Computed values

B2CTe (R3m)
functional: optB86b-vdW
density of states within about 0.2 eV of the Fermi level: 0.218 states/eV per atom
mean Fermi velocity: 7.071 10⁵ m/s

TaPbSe2 (P-6m2), (11-20) surface, 8.5 Å film
functional: r2SCAN+rVV10
remark: doubtful
density of states within about 0.2 eV of the Fermi level: 0.434 states/eV per atom

Ru2PtNi (No. 99)
functional: WC
calculated band gap: 0.00 eV

PdNiSi2 (Pmc21), (010) surface, 11.7 Å film
functional: PBEsol
surface energy: 2.04 J/m2

FeAl (Pm-3m), (110) surface, 10.2 Å film
functional: MACE-MPA-0 (machine-learned potential)
surface energy: 1.75 J/m2

α-sodium ferrite, (11-20) slab, 4.6 Å thick layer
functional: r2SCAN
remark: not the ground state
largest spin moment on one atom: 3.393 μB

cadmium chromium selenide spinel, neutral Cd-on-Cr antisite defect, relative to the pure elements, supercell of 28 atoms
functional: PET-OMat-S (machine-learned potential)
defect formation energy: 0.92 eV

filled skutterudite NaFe4Sb12
functional: r2SCAN
density of states within about 0.4 eV of the Fermi level: 0.379 states/eV per atom
spin polarisation near the Fermi level: -74.14 %
largest spin moment on one atom: 1.117 μB
measured: ordered moment = 0.25 μB (for Fe)

HgZnSnSe4 (No. 82)
functional: RPBE
calculated band gap: 0.87 eV

B20 MnSi (P213), (001) surface, 4.5 Å film
functional: PW91
remark: doubtful: it includes the strain energy of another functional's geometry
surface energy: 1.96 J/m2

SnPtSe4 (No. 164), Fe-for-Sn substitution, substitution level 1/4
functional: LDA
remark: doubtful: it includes the strain energy of another functional's geometry
substitution energy: -0.27 eV

PdHf2 (Fm-3m), neutral Pd vacancy, 24-atom cell
functional: r2SCAN+D3(BJ)
density of states within about 0.4 eV of the Fermi level: 1.181 states/eV per atom

rutile stannic oxide (No. 136), (110) slab, 6.8 Å thick layer
functional: LDA
electron affinity: 6.97 eV
measured: SnO2 (P42/mnm): electron affinity = 4.9 eV

CoPd (No. 187), (11-20) slab, 6.6 Å thick layer
functional: PET-OMat-S (machine-learned potential)
surface energy: 1.70 J/m2

calcium hexaboride (No. 221), (110) slab, 14.7 Å thick layer
functional: PET-OMat-S (machine-learned potential)
surface energy: 2.79 J/m2

HfTaN2 (P-6)
functional: PBE
volume: 12.1 Å³/atom

MgZn3Ge4O12 (No. 5)
functional: SevenNet-l3i5 (machine-learned potential)
bulk modulus: 62 GPa

WTiSi2 (No. 44), neutral O interstitial, relative to the pure elements, supercell of 32 atoms
functional: PBEsol
remark: doubtful: it includes the strain energy of another functional's geometry
defect formation energy: -1.00 eV

NiCu5 (No. 12), (010) slab, 7.5 Å thick layer
functional: PBE
work function: 4.50 eV

TiRuTe (No. 216), Se-for-Te substitution, substitution level 1/8
functional: PBEsol
substitution energy: 0.20 eV

Ti2CN (No. 164)
functional: PBE
density of states within about 0.4 eV of the Fermi level: 0.409 states/eV per atom

aluminium chloride (No. 12)
functional: vdW-DF-cx
hole mass (harmonic mean over directions): 1.532 m_e

AlInO3 (No. 161), (11-20) slab, 10.3 Å thick layer
functional: PBEsol
ionization energy: 6.65 eV

chalcopyrite copper indium diselenide, (110) slab, 6.1 Å thick layer
functional: PBE
ionization energy: 5.10 eV
measured: CuInSe2 (I-42d): ionisation energy = 5.65 eV (single crystal, (011) face, photoelectron spectroscopy)

Ta2O5 (Cmmm), (010) surface, 19.5 Å film
functional: PBE
electron affinity: 4.83 eV
measured: Ta2O5 (phase not stated): electron affinity = 3.3 eV

ordered CdTe0.75S0.25 (No. 215)
functional: PBE
calculated band gap: 0.48 eV

Cd5SSe2Te2 (No. 160), (11-20) slab, 8.9 Å thick layer
functional: PBE
mean distance to the nearest neighbour: 2.656 Å
distance between the film's outermost nuclei: 7.700 Å
shortest distance between two atoms: 2.504 Å

ordered In0.6Al0.4As (No. 44)
functional: PET-OMAD-S (machine-learned potential)
volume: 25.9 Å³/atom

AgCuAl (No. 160)
functional: PET-MAD-S 1.6 (machine-learned potential)
volume: 14.7 Å³/atom

Sc2TaNbN4 (No. 187)
functional: PET-MAD-S 1.6 (machine-learned potential)
remark: without LO-TO splitting
top optical phonon: 682 cm-1

ordered Ta0.5Nb0.5Te4 (No. 89), (100) slab, 6.6 Å thick layer
functional: PBE
work function: 4.71 eV

magnesium telluride (No. 36), neutral Te self-interstitial, (10-10) biaxial strain ε = +1.5%, 32-atom cell, Mg-rich limit
functional: MACE-MPA-0 (machine-learned potential)
defect formation energy: 3.08 eV